## Al₂GaN₃ in Immm, no. 71, -2.4% uniaxial strain along [010], other dimensions held
GLLB-SC results
theoretical band gap: 5.07 eV
observed: Al2GaN3 (alloy, P63mc): band gap = 4.87 eV (film, optical transmittance and reflectance)

## MgPbS₄Sr₂ in P2/m, no. 10
r2SCAN results
mh* (harmonic average over directions): 0.604 m_0